crystal; symmetry; system; theory; remark; result; observed
pinchite (Hg5O4Cl2); -; neutral point defect v_Hg (site 1 of 3), 44-site supercell, all Δμ = 0 relative to the elemental phases; PBEsol; doubtful; E_form 3.04 eV; -
Ag1 Gd1 Si1; P-62m, hexagonal; point defect Y_Gd, 1 of 9 replaced; HSEsol; -; "density of states within about 0.4 eV of the Fermi energy 0.137 states/eV per atom; degree of spin polarisation around EF 5.34 %; net spin magnetic moment per cell 56.43 Bohr magnetons; largest single-site spin moment (m_max) 7.095 Bohr magnetons"; -
As1 In1 S4; I-4, tetragonal; point defect Zn_In, 1 of 5 replaced; PBEsol; doubtful: the moment doesn't fit the electron count, so bands are partly filled on this k-mesh; "net spin magnetic moment per cell 0.533 Bohr magnetons; largest single-site spin moment (m_max) 0.040 Bohr magnetons"; -
In2S2Se; -; Sb substituting for Se in a sheet, 25% Sb; HISS; doubtful: the moment doesn't fit the electron count, so bands are partly filled on this k-mesh; "calculated gap between the highest occupied and lowest unoccupied levels 0.000 eV; net spin magnetic moment per cell 1.5 Bohr magnetons; largest single-site spin moment (m_max) 0.485 Bohr magnetons"; -
ZrTi2NiSi4; Pm; V substituting for Zr, 1 in 4; HISS; doubtful: the average over energy may be far from the value at the Fermi level itself, and can even change the other way; density of states within about 0.4 eV of the Fermi energy 0.362 states/eV per atom; -
Co1 Rh1 Ru1(110) surface; I4mm, tetragonal; 9.3 Å thick; HISS; -; calculated Eg 0.00 eV; -
Al1 As6 Ga5 In2 Sb2; P3m1, trigonal; intermediate pair configuration; r²SCAN; -; "lattice parameter a 8.323 Å; unit cell dimension c 13.74 Å; shortest Al–Al distance 6.058 Å"; -
Se1 Ta2; P4/nmm, tetragonal; point defect B_Se, 1 of 8 replaced; r²SCAN+rVV10; -; energy of substitution 1.34 eV; -
Sb1 Sn4 Sr3; I4/mcm, tetragonal; point defect K_Sr (11-fold site), 1 of 12 replaced; r²SCAN; -; density of states within about 0.4 eV of the Fermi energy 0.498 states/eV per atom; -
Ga3 In1 P1 Sb3; P1, triclinic; point defect Ge_Sb (next to 3 Ga and 1 In), 1 of 12 replaced; PET-MAD-S 1.6 (machine-learned potential); -; energy of substitution 0.41 eV; -
In1 La3 Ru1; R3c, rhombohedral; point defect Mg_In, 1 of 6 replaced; PBEsol; -; energy of substitution 1.11 eV; -
Al1 Ir4 La2 Sn3; P-4m2, tetragonal; point defect Cd_Al, 1 of 4 replaced; r²SCAN+SOC; -; density of states within about 0.4 eV of the Fermi energy 0.562 states/eV per atom; -
Al2 In1 Pd8; C2/m, monoclinic; -; r²SCAN; -; density of states within about 0.4 eV of the Fermi energy 0.371 states/eV per atom; -
Ge1 Sn4 Te5(100) surface; I4, tetragonal; 9.8 Å thick; HSE06; -; E_vac − E_VBM 4.65 eV; -
vanadium oxydifluoride; Imm2, orthorhombic; free-standing 2D crystal, 2 ML; HSE06+D3; -; calculated Eg 3.69 eV; -
As1 Rh1 S1(001) surface; P213, cubic; 5.8 Å thick; r²SCAN; -; calculated Eg 0.48 eV; bulk As1 Rh1 S1 (phase not stated): band gap 1.2 eV
GaTaO4; Pnc2; neutral O interstitial, 24-atom cell; HSE06; -; "calculated largest eigenvalue gap in the neighborhood of the Fermi level 5.235 eV; calculated gap between the highest occupied and lowest unoccupied levels 5.235 eV"; undoped GaTaO4 (P2/c): band gap 4.61 eV (powder, diffuse reflectance)
TiCu3S4; I-42m; neutral Cu vacancy (site 2 of 2), 32-atom cell, from the pure elements; optPBE-vdW; doubtful: it includes the strain energy of another functional's geometry; E_form 1.27 eV; -
Ca1 Pb4 S5(010) surface; Immm, orthorhombic; 8.8 Å thick; SG4; -; electron affinity (EA) 3.15 eV; -
D024 TiNi3(0001) surface; -; 14.4 Å thick; MEAM (force field); -; γ_surf 2.10 J/m2; -
Ti1 V5; Cmmm, orthorhombic; -; PBEsol; -; V/N 13.5 A^3/atom; -
Ga2 In1 Rh1 Sc4(11-20) surface; R-3m, rhombohedral; 7.1 Å thick; r²SCAN; -; γ_surf 1.16 J/m2; -
Sc4Pt2Ag; R-3m; (0001) surface, 22.2 Å film; PBEsol; -; density of states within about 0.2 eV of the Fermi energy 0.811 states/eV per atom; -
C2 Ca2 Ni1; P-3m1, trigonal; -; PET-OMat-S (machine-learned potential); -; E_f -0.21 eV atom⁻¹; -